DFT results

DFT (PBEsol) gives trigonal Ni₂In₃ intermetallic [P-3m1] (+1.6% uniaxial strain along [11-20]) a cell volume per atom of 17.4 Å^3/atom. Experiment gives unstrained Ni2In3 (P-3m1) a volume of 17.65 Å³/atom (diffraction).

DFT (PBEsol) predicts that CrNiIrPt [Pmmm] has a formation energy from the elements of -0.12 eV per atom.

DFT-LDA predicts that trigonal TiCaTeO₆ [P312] (remark: doubtful: it includes the strain energy of another functional's geometry) has a formation energy from the elements of -2.62 eV per atom.

r2SCAN meta-GGA predicts that orthorhombic PdRb₂TeSe [Imm2] has a lowest zone-centre optic mode frequency (negative when imaginary) of 49.36 cm-1, a mean electronic dielectric constant ε_∞ of 6.141 and a n_avg (long-wavelength limit, mean over directions) of 2.478.

PET-OMAD-S (machine-learned potential) predicts that HfO2 [P42/nmc] (+1.5% biaxial strain in the (110) plane) has a cell volume per atom of 11.1 Å^3/atom. In experiments on unstrained HfO2 (P21/c), the volume is 11.53 Å³/atom (diffraction).

MS-PBEl gives Zr3Ti3SiAs2 [P-62m] a DOS within ~0.2 eV of E_F of 0.385 states/eV per atom.

r2SCAN meta-GGA predicts that In2GaPAs2 [Cm] has a lattice parameter a of 7.215 Å, a b lattice parameter of 4.171 Å, a length of lattice vector c of 10.23 Å, a density of 5.177 g/cm^3, a mean nearest-neighbour distance of 2.513 Å and a mean interatomic distance between gallium and its 4 nearest neighbouring atoms of 2.505 Å.

DFT (PBEsol) gives Li3Cl2At [Imm2] a formation energy from the elements of -1.61 eV per atom.

r2SCAN-L predicts that monoclinic Be₂Si₂PBi₃ [C2] has a hole eff. mass (directional harmonic avg.) of 0.155 m_e.

SevenNet-0 (machine-learned potential) gives rhombohedral caesium hexafluoroosmate(V) (CsOsF₆) [R-3] (remark: without LO-TO splitting) a top zone-centre optical mode of 610 cm-1.

DFT-LDA predicts that hexagonal cobalt cyanamide (CoCN₂) [P6₃/mmc] has a lowest zone-centre optic mode frequency (negative when imaginary) of 87.15 cm-1.

r2SCAN meta-GGA predicts that tetragonal PtRu₃GeSi₃ [P4mm] has a lattice parameter a of 2.996 Å, a length of lattice vector c of 11.72 Å, a density of 10.34 g/cm^3 and a mean nearest-neighbour distance of 2.543 Å.

DFT (PBEsol) gives rhombohedral Pb₂Ge₃S₂Se₃ [R3m] (at 0.5 GPa) a cell volume per atom of 22.9 Å^3/atom.

r2SCAN meta-GGA predicts that orthorhombic AuSn intermetallic [Fddd] has a cell volume per atom of 22.5 Å^3/atom. In experiments on AuSn (P63/mmc), the volume is 22.35 Å³/atom (diffraction).

PET-OMAD-S (machine-learned potential) gives Mo3WO12 [P1] (-3% biaxial strain in the (001) plane) an elastic strain energy of 5.877 meV atom⁻¹ and a mean in-plane normal stress in the tension-positive convention of -2.593 GPa.

MS0 predicts that Ta2RuAl [Immm] has a DOS within ~0.2 eV of E_F of 0.623 states/eV per atom and a mean magnitude of the group velocity on the Fermi surface of 4.151 10⁵ m/s.